First-principles data

PET-OMat-S (machine-learned potential) gives Ge2Sn5C5 in P3m1, #156 (under an applied pressure of 1 GPa) a volume of 17.7 Å³/atom.

DFT-PBEsol predicts that LaAlO3 in Imma, #74 has a volume of 10.8 Å³/atom. Measurements on LaAlO3 (Pm-3m) find a volume of 11.11 Å³/atom (diffraction).

PW91 predicts that Te in C2/m, #12 has a volume of 33.0 Å³/atom. Measurements on Te (P3221) find a volume of 33.77 Å³/atom (diffraction).

PET-OMAD-S (machine-learned potential) gives fergusonite YNbO4 (under an applied pressure of 5 GPa) a volume of 11.7 Å³/atom. When YNbO4 (C2/c) at ambient pressure is measured, the volume is 12.22 Å³/atom (diffraction).

rVV10 predicts that delta′-NbN (uniaxial [0001] strain of +3%) has a volume of 11.2 Å³/atom. As measured, unstrained NbN (P63/mmc) has a volume of 10.55 Å³/atom (diffraction).

PET-OMat-S (machine-learned potential) predicts that CuPt-ordered In0.5Ga0.5Sb in R3m, #160 (+0.75% biaxial strain parallel to (0001)) has a volume of 33.7 Å³/atom.

DFT-r2SCAN predicts that KBiTi2O6 in P4/mmm, #123 (under an applied pressure of 10 GPa) has a volume of 11.3 Å³/atom.

DFT-PBE predicts that RbNiCl3 in P63/mmc (-1% uniaxial strain along [0001]) has a volume of 25.9 Å³/atom. As measured, unstrained RbNiCl3 (P63/mmc) has a volume of 24.74 Å³/atom (diffraction).

PET-OMat-S (machine-learned potential) gives BAl7N8 in Pm a volume of 10.0 Å³/atom.

DFT-r2SCAN gives C15 CaPd2 (under an applied pressure of 4 GPa) a volume of 18.2 Å³/atom.

PET-OMat-S (machine-learned potential) gives CeLaCo2Si2 in P4mm, #99 (-0.5% biaxial strain parallel to (001)) a volume of 19.2 Å³/atom.

DFT-r2SCAN predicts that K4PbO4 in P-1, #2 (under an applied pressure of 1 GPa) has a volume of 20.3 Å³/atom. In experiments on K4PbO4 (P-1) at ambient pressure, the volume is 20.79 Å³/atom (diffraction).

SevenNet-l3i5 (machine-learned potential) gives hexagonal K3Sb (+1% biaxial strain parallel to (0001)) a volume of 44.9 Å³/atom. Experimentally, unstrained K3Sb (P63/mmc) has a volume of 42.02 Å³/atom (diffraction).

DFT-PBEsol gives cubic perovskite PbTiO3 (input space group Pmmm, No. 47) a volume of 12.0 Å³/atom. In the lab, PbTiO3 (P4mm) shows a volume of 12.67 Å³/atom (158 K, diffraction).

rev-vdW-DF2 predicts that HfMoS4 in C2/m has a volume of 19.4 Å³/atom.

SevenNet-l3i5 (machine-learned potential) predicts that CeB6 in Pm-3m, #221 (uniaxial [111] strain of +0.5%) has a volume of 10.0 Å³/atom. As measured, unstrained CeB6 (Pm-3m) has a volume of 10.11 Å³/atom (100 K, diffraction).